First-principles data

formula  space group  case  functional  result  experimental value
Ca2 O8 Se1 W1  I-4, tetragonal  -  DFT (PBE)  relative permittivity ε_r (electronic contribution, averaged over directions) 3.555; zero-frequency electronic refractive index (directional average) 1.885; birefringence (n_e − n_o) -0.018  -
Fe3CoB2  Fmm2  (110) surface, 8.8 Å film  DFT-LDA  electron spin polarization in an energy window around E_F -20.02 %; max. atomic spin moment m_s 2.302 μB  -
ordered SnS₁.₂₅Se₀.₅Te₀.₂₅  Cm, monoclinic  -  DFT (PBE)  calculated band-gap energy 0.19 eV  -
stishovite (silica)  -  (110) face, 14.8 Å thin film  WC  electron affinity χ 4.04 eV  SiO2 (amorphous): electron affinity 0.9 eV (300 K, approximate)
nickeline (nickel arsenide)  P6₃/mmc, hexagonal  As_Ni (q = 0), Ni-rich limit, 32-atom supercell  DFT (PBEsol)  defect formation enthalpy ΔH_f 2.83 eV  -
NaNO2  Imm2  (010) surface, 5.5 Å film  DFT (PBE)  calculated lowest direct bandgap 2.587 eV  bulk NaNO2 (Imm2): optical gap 3.22 eV (77 K, optical absorption onset)
InAlSb2  P-4m2  -  DFT (PBE)  lattice constant a 4.526 Å; c-axis lattice parameter 6.413 Å; crystallographic density D_x 4.870 g/cm3; nearest-neighbor distance averaged over all atoms 2.743 Å; mean separation ⟨d⟩ between indium and its 4 closest neighbors 2.838 Å  -
CsCl-type MnZn  -  Ga_Zn, 1/16 substitution  DFT (PBE)  lattice constant a 3.025 Å; ⟨d_NN⟩ (dopant site, 8-fold coordination) 2.617 Å; change in average atomic volume 0.221 %  -
Cl2 Sb2 W1 Zr1  P-6m2, hexagonal  -  vdW-DF2  mean density of states in a window of roughly ±0.4 eV centred on E_F 0.440 states/eV per atom  -
indium gallium aluminum arsenide (InGaAlAs₃)  P3m1, trigonal  (11-20) face, 4.2 Å thin film  DFT (PBE)  calculated lowest direct bandgap 1.748 eV  -
Cu3Se2  P-421m  (100) surface, 9.6 Å film  DFT (PBE)  specific surface energy 0.89 J m⁻²  -
antifluorite magnesium plumbide (111)  -  4.0 Å thin film  DFT (PBE)  VBM depth below vacuum 3.59 eV  -
Pt5TlSi  P4/mmm  neutral Tl vacancy, under +2.25% of biaxial strain in the (001) plane (on the ordered crystal's own axes), 28-atom cell, from the pure elements  DFT (PBEsol)  defect formation enthalpy ΔH_f 2.52 eV  -
TaTi3Ge2Si6  C2  -  PET-OMat-S (machine-learned potential)  arithmetic mean of the Voigt and Reuss shear moduli 103.2 GPa; Young's modulus (Voigt–Reuss–Hill average) 248.8 GPa; highest Γ-point phonon frequency of the simulation cell 390.4 cm⁻¹; energy relative to the composition-weighted average of Ti₂GeSi₃ and Ta₂GeSi₃ in their C2 forms -5.151 meV atom⁻¹  -
ordered Hf₀.₅Zr₀.₅Si₀.₅Ge₀.₅O₄  I-4, tetragonal  -  MACE-MPA-0 (machine-learned potential)  elastic stiffness coefficient c44 72.28 GPa; highest Γ-point phonon frequency of the simulation cell 791.7 cm⁻¹; energy relative to the composition-weighted average of HfZrGe₂O₈ and HfZrSi₂O₈ in their I-4 forms 3.327 meV atom⁻¹; Poisson's ratio ν_H in the Hill approximation 0.317; longitudinal wave velocity of the polycrystalline aggregate 7.144 km/s; polycrystalline transverse sound velocity 3.701 km/s  -
Au₃AgIn intermetallic  P3m1, trigonal  (11-20) face, 6.9 Å thin film  DFT (PBE)  WF 4.58 eV  -